Computed values

Calculations on BiPTe$_2$ (P3m1) with MACE-MPA-0+D3(BJ) (machine-learned potential) yield an average volume per atom of 28.2 Å³ per atom.
Calculations on LiCa$_3$MgB$_3$N$_6$ (R$\bar{3}$m) (under biaxial strain of +2.4% in the (0001) plane) with r2SCAN meta-GGA yield an average volume per atom of 12.4 Å³ per atom.
Calculations on In$_4$P$_2$AsSb (Cm) with PET-OMAD-S (machine-learned potential) yield an average volume per atom of 28.2 Å³ per atom.
Calculations on Ta$_3$V$_7$Ge$_6$ (P$\bar{6}$2m) (under biaxial strain of +3% in the (10$\bar{1}$0) plane) with DFT (PBEsol) yield an average volume per atom of 15.0 Å³ per atom.
Calculations on B1 NaI (under biaxial strain of -1.2% in the (001) plane) with DFT-LDA yield an average volume per atom of 30.2 Å³ per atom. In the lab, unstrained NaI (Fm-3m) shows a volume of 33.90 Å³/atom (diffraction).
Calculations on InP$_3$O$_9$ (Cc) (under biaxial strain of -0.5% in the (001) plane) with r2SCAN meta-GGA yield an average volume per atom of 13.2 Å³ per atom. When unstrained InP3O9 (Cc) is measured, the volume is 13.12 Å³/atom (diffraction).
Calculations on Ti2SiGe (Pmmm) with PET-MAD-S 1.6 (machine-learned potential) yield an average volume per atom of 15.2 Å³ per atom.
Calculations on Co$_5$Cu (P$\bar{3}$m1) with DFT (PBE) yield an average volume per atom of 11.1 Å³ per atom.
With DFT (PBE), we obtain for ordered NiGe$_{0.25}$Si$_{0.75}$ (Pm) (at 16 gigapascals) an average volume per atom of 11.6 Å³ per atom.
With MACE-MPA-0 (machine-learned potential), we obtain for Mn$_2$Ni$_4$ZnGe (C2/m) (under uniaxial strain of -2.4% in the [001] direction) an average volume per atom of 12.1 Å³ per atom.
With DFT (PBE), we obtain for TiNbC$_2$ (P4/mmm) (at 3 gigapascals) an average volume per atom of 10.6 Å³ per atom.
With DFT (PBEsol), we obtain for AgCu$_2$Al (Fm$\bar{3}$m) an average volume per atom of 13.5 Å³ per atom.
With rev-vdW-DF2, we obtain for zincblende SnTe an average volume per atom of 45.9 Å³ per atom. In the lab, SnTe (Fm-3m) shows a volume of 31.45 Å³/atom (diffraction).
With DFT (PBE), we obtain for β-NaFeO2-type MgSiN$_2$ (under biaxial strain of -1.2% in the (010) plane) an average volume per atom of 10.8 Å³ per atom.
Calculations on Ti (P6/mmm) with MEAM (force field) yield an average volume per atom of 17.5 Å³ per atom. Measurements on Ti (P63/mmc) find a volume of 17.66 Å³/atom (diffraction).
Calculations on Cd4S3Se (P3m1) with MACE-MPA-0 (machine-learned potential) yield an average volume per atom of 27.2 Å³ per atom.
Calculations on NaLi$_2$F$_3$ (P2$_1$/m) with SevenNet-l3i5 (machine-learned potential) yield an average volume per atom of 10.1 Å³ per atom.
With r2SCAN meta-GGA, we obtain for CaCo$_2$O$_4$ (Cmcm) an average volume per atom of 9.5 Å³ per atom.
Calculations on CoAs$_2$ (Pa$\bar{3}$) with r2SCAN meta-GGA yield an average volume per atom of 15.5 Å³ per atom. In experiments on CoAs2 (P21/c), the volume is 15.42 Å³/atom (diffraction).
Calculations on SiO$_2$ (P6$_2$22) (under biaxial strain of +2% in the (0001) plane) with non-SCC DFTB (tight binding) yield an average volume per atom of 13.2 Å³ per atom. Measurements on unstrained SiO2 (P6222) find a volume of 13.23 Å³/atom (diffraction).
With AM05, we obtain for Cd$_2$AsCl (R$\bar{3}$m) an average volume per atom of 23.3 Å³ per atom.
With DFT-LDA, we obtain for MoPBr (P$\bar{6}$m2) an average volume per atom of 17.6 Å³ per atom.
With DFT (PBEsol), we obtain for LaB6 (Pm-3m) (+1.5% biaxial strain in the (001) plane) an average volume per atom of 10.4 Å³ per atom. In the lab, unstrained LaB6 (Pm-3m) shows a volume of 10.26 Å³/atom (diffraction).
Calculations on Sr$_3$As$_4$ (Fdd2) with SevenNet-0 (machine-learned potential) yield an average volume per atom of 29.5 Å³ per atom. Experiment gives it a volume of 28.30 Å³/atom (diffraction).